formula  space group  case  theory  remark  result  experiment
helvite (Mn₄Be₃Si₃O₁₂S)  -  -  revPBE+D3  D3 may have made this false  isotropic shear modulus 40.1 GPa; aggregate Young's modulus 108 GPa; ν_iso 0.344; elastic stiffness coefficient c11 155 GPa; elastic stiffness coefficient c12 95.3 GPa; elastic stiffness coefficient c13 95.3 GPa  -
rocksalt TaC  Fm3̄m  -  GGA-PBEsol  -  a-axis lattice constant 4.440 Å  a = 4.43 Å (fcc, pyrolytic deposit)
Mn₁₅Si₂₆  I4̄2d  -  PBE0  -  calculated energy band gap 0.48 eV  band gap = 0.7 eV (single crystal, thermal gap, extrapolated to 0 K, corrected for MnSi precipitates, resistivity vs temperature)
Li₂WO₆Te  P2₁/c  -  HSE06+D3  -  a-axis lattice constant 5.320 Å; cell parameter along the b axis 12.744 Å; length of lattice vector c 8.388 Å; angle between the a and c axes 125.13 °  -
inyoite (CaB₃O₃(OH)₅·4H₂O)  -  -  LDA  -  isotropic shear modulus 24.1 GPa; aggregate Young's modulus 61.9 GPa; ν_iso 0.282; elastic stiffness coefficient c11 89.2 GPa; elastic stiffness coefficient c12 27.7 GPa; elastic stiffness coefficient c13 30.7 GPa  -
FeB-type NiY  -  -  optB86b-vdW  -  a-axis lattice constant 7.021 Å; cell parameter along the b axis 4.154 Å; length of lattice vector c 5.402 Å  a = 7.156, b = 4.124, c = 5.515 Å (diffraction, on the paper's own axes)
TeI₄  I4₁/amd  -  rev-vdW-DF2  -  calculated minimum direct energy gap 1.40 eV  -
Pb2VO2(SeO3)2Cl  P21  -  r²SCAN  -  a-axis lattice constant 8.404 Å; cell parameter along the b axis 5.297 Å; length of lattice vector c 10.774 Å; angle between the a and c axes 112.11 °  a = 8.333, b = 5.317, c = 10.71 Å (single crystal, 293 K, single-crystal X-ray diffraction, on the paper's own axes)
rocksalt CrN  -  -  GGA-PBEsol  without LO-TO splitting  maximum zone-center phonon frequency (no LO-TO splitting) 551 cm^-1  CrN (Fm-3m): highest zone-centre phonon = 403 cm⁻¹ (film, 300 K, far-infrared ellipsometry)
Ba₄NaSb₃O₁₂  Im3̄m  on the r2SCAN+D4 structure  r²SCAN  of the electrons alone, at long wavelengths  RI 2.00; optical anisotropy Δn 0.000  -
CoS₂  Pa3̄  -  HSE06+D3  -  site-resolved spin magnetic moment of Co 1.03 Bohr magnetons  ordered moment = 0.85 μB (for Co, neutron diffraction)
NaClO3  P213  -  HSE  -  high-frequency dielectric constant ε∞ 2.20  electronic permittivity = 2.26 (square of refractive index, labelled sodium D line)
LiYF4  I41/a  -  PBE+D3  -  elastic stiffness coefficient c33 158 GPa; elastic stiffness coefficient c44 37.9 GPa; elastic stiffness coefficient c66 23.7 GPa  C33 = 156 GPa (single crystal), C44 = 40.9 GPa (tetragonal, single crystal, 298 K), C66 = 17.7 GPa (single crystal)
CsIO₃  R3m  -  HSEsol  -  calculated minimum direct energy gap 4.20 eV  band gap = 4.2 eV (powder)
defect chalcopyrite Ga₂CdS₄  I4̄  on the r2SCAN structure  DD-RSH-CAM with spin-orbit coupling  -  calculated minimum direct energy gap 3.89 eV  smallest direct gap = 3.25 eV (thiogallate, 300 K, forbidden transition, optical)
Cs2PdSe8  I41/acd  -  vdW-DF3-opt2  -  a-axis lattice constant 14.932 Å; length of lattice vector c 12.775 Å  -